Simulation summary

| compound | symmetry | case | method | remark | V/N [Å3/atom] | measured |
|---|---|---|---|---|---|---|
| Ti6MoFe | Pm-3 | - | GGA-PBEsol | - | 15.1 | - |
| gamma-Ni | - | - | DFT-LDA | - | 10.0 | volume 10.94 Å³/atom (293 K, diffraction) |
| NdCo2Cd | Pmma, #51 | - | GGA-PBEsol | - | 17.6 | - |
| Mn4Fe2AlGa | Pmmm, #47 | (2+2) SL | GGA-PBEsol | - | 11.6 | - |
| WIr4 | I4/m, #87 | - | GGA-PBEsol | - | 14.4 | - |
| Nd2InTl | P4/mmm, #123 | - | GGA-PBEsol | - | 28.2 | - |
| NbTiWCo | P4mm | - | PET-OMat-S (machine-learned potential) | - | 15.3 | - |
| Zn2CrWN4 | P3m1, #156 | (2+2) SL | r²SCAN | - | 10.0 | - |
| MgMnW2O8 | P-1, #2 | (2+2) SL | r²SCAN+rVV10 | not the ground state | 11.1 | - |
| La2NiPtGe4 | C2/m, #12 | (2+2) SL | HSEsol | - | 19.5 | - |
| AgCuAl2Se2Te2 | C2, #5 | - | PET-OMat-S+D3(BJ) (machine-learned potential) | - | 25.5 | - |
| Zn2VSe4 | I-4, #82 | - | r²SCAN | - | 24.3 | - |
| Ba2H2O2BrCl | P3m1, #156 | (2+2) SL | PBEsol+D3(BJ) | - | 21.3 | - |
| Mo2RuPtSi2 | Pmc2_1, #26 | (1+1) SL | PET-MAD-S 1.6 (machine-learned potential) | - | 14.1 | - |
| MgCdSe2 | I-42d | - | GGA-PBEsol | - | 27.1 | - |
| AlB2-type WB2 | - | - | GGA-PBEsol | - | 8.7 | volume 8.03 Å³/atom (diffraction) |
| AlAg | P-3m1, #164 | (2+2) SL | PET-MAD-S 1.6 (machine-learned potential) | - | 16.6 | AlAg (R-3m): volume 17.18 Å³/atom (diffraction) |
| Ba2Mg2BiSbH2 | P21/m | 2 + 2 superlattice | PET-OMat-S (machine-learned potential) | - | 26.5 | - |
| AlB2-type CrB2 | P6/mmm, #191 | - | SevenNet-0 (machine-learned potential) | - | 7.7 | volume 7.82 Å³/atom (diffraction) |
| ZrNi2SiGe | I4mm, #107 | (3+3) SL | GGA-PBEsol | - | 13.9 | - |
| Zn2SeS | P-4m2 | 4 + 4 superlattice | Stillinger-Weber (force field) | - | 21.3 | - |
| Cu2TlInSe4 | P222_1, #17 | (2+2) SL | GGA-PBEsol | - | 24.5 | - |
| Ga2In2PAs3 | Pmm2, #25 | - | MACE-MPA-0 (machine-learned potential) | - | 25.9 | - |
| In4TeS | Cm | 1 + 1 superlattice | r²SCAN | - | 28.3 | - |